First-principles data

formula & space group & system & functional & remark & calculated energy gap [eV] & lab value \\
\hline
HgRuP₂ (mercury ruthenium phosphide) & R3m & at 6 GPa & revPBE & - & 0.00 & - \\
CdSnO₃ (cadmium tin oxide) & Cm & +2% (100) biaxial strain & HSE06@PBE & - & 1.69 & unstrained CdSnO3 (perovskite): band gap = 3.0 eV \\
NaHg₂ intermetallic & Fd3̄m & at the lattice parameters of NaAg₂ & WC & - & 0.00 & unstrained NaHg2 (hexagonal, P6/mmm): band gap = 0 eV (a metal, no gap) \\
hexagonal GaTe & P6₃/mmc & - & PBEsol+D3(BJ) & - & 0.00 & GaTe (P63/mmc): smallest direct gap = 1.45 eV (film, optical transmission) \\
Mg3HgSeTe3 & R3m & on the lattice of Cd3HgSeTe3 & revTPSS & - & 0.94 & - \\
YSeH & P6̄m2 & - & HSE06@PBE & - & 2.30 & - \\
HfZrSe₄ (hafnium zirconium selenide) & C2/m & (100) in-plane biaxial strain of +1.5%, no out-of-plane cell relaxation & HSE06@PBE & doubtful: the step to a band edge, which was taken from another method's bands, may not hold here & 1.03 & - \\
Sc2InN3 & P4/mmm & +3% uniaxial strain along [001] & HSEsol & doubtful: the step to a band edge, which was taken from another method's bands, may not hold here & 1.18 & - \\
SnGe3O8 & P2 & -2% uniaxial strain along [001] & r2SCAN & - & 2.51 & - \\
moissanite-6H (SiC) & - & +1.5% (0001) biaxial strain & PBE & - & 1.96 & unstrained SiC (α (mainly 6H), P63mc): band gap = 2.86 eV (298 K) \\
HfPtSe₄ (hafnium platinum selenide) & C2/m & +1% (100) biaxial strain & HSEsol & - & 0.53 & - \\
spinel CdSc₂S₄ & - & - & optB88-vdW & - & 0.97 & optical gap = 2.3 eV (spinel, optical absorption) \\
YGa₃N₄ (yttrium gallium nitride) & Pm3̄m & at the lattice parameters of ScGa₃N₄ & WC & - & 0.00 & - \\
CdHgZn₂S₄ (cadmium mercury zinc sulfide) & P3m1 & - & PBEsol0 & - & 2.18 & - \\
ZrTiO4 & Cmmm & +1.6% biaxial strain in the (100) plane & LDA & - & 1.96 & unstrained ZrTiO4 (alloy, Pbcn): band gap = 3.65 eV (diffuse reflectance at room temperature) \\
Zn₂SSe & P4̄m2 & - & PBE & - & 1.48 & - \\
TiNbN₂ (titanium niobium nitride) & P4/mmm & (110) in-plane biaxial strain of +2.4%, no out-of-plane cell relaxation & LDA & - & 0.00 & - \\
LiNbO₃ (lithium niobium oxide) & P4mm & applied [001]–[110] shear of +1.12% & PBEsol & - & 1.80 & unstrained LiNbO3 (R3c): band gap = 4.0 eV (approximate value) \\
AuPb₄ intermetallic & Ccce & at the lattice parameters of AuSn₄ & r2SCAN & - & 0.00 & - \\
ZnO (zinc oxide) & R3̄m & at the lattice parameters of NiO & PBE & - & 1.50 & unstrained ZnO (P63mc): band gap = 3.35 eV (300 K) \\
H₄CoO₂BrCl & Cm & magnetic moments reversed on every other (001) plane & LDA+U & doubtful & 2.43 & - \\
h-BN & P63/mmc & at 2 GPa & GW (G₀W₀@PBE) & - & 4.60 & BN (hexagonal (hBN), P63/mmc) at ambient pressure: optical gap = 5.9 eV (electron energy loss spectroscopy) \\
Ga2SbP2As & Imm2 & on the lattice of Ga2AlP2As & HSE03 & - & 0.00 & - \\
AlB₂N₃ & P3̄m1 & - & PBE+D3 & doubtful: the gap is so narrow that the bands may be crossed or inverted & 0.12 & - \\
marcasite-type RuP2 & Pnnm & +3% uniaxial strain along [100], other dimensions held & HSE06@PBE & - & 0.83 & unstrained RuP2 (Pnnm): band gap = 1.0 eV (powder, 300 K, handbook value) \\
Ga4Al4N7P & Cm & +2.4% biaxial strain in the (010) plane, other dimensions held & PBEsol & - & 0.00 & - \\
BaSrTiSnO₆ & Pmm2 & - & HSE06 & - & 4.75 & - \\
GaAlPSb & R3m & -1.5% (101̄0) biaxial strain & r2SCAN & - & 0.51 & - \\
GeBi2Sb2Te7 & P-3m1 & - & rev-vdW-DF2 & - & 0.25 & - \\
B3 AlP & - & at the lattice parameters of GaP & TASK & - & 2.43 & unstrained AlP (zincblende, F-43m): band gap = 2.41 eV (300 K, indirect) \\
Rb₂PbMgBr₆ (rubidium lead magnesium bromide) & P4/mmm & at 1.5 GPa & HSE06 & - & 2.50 & - \\
In₅Ga₃Te₈ (indium gallium telluride) & P3m1 & - & HSE06@PBE & - & 0.72 & - \\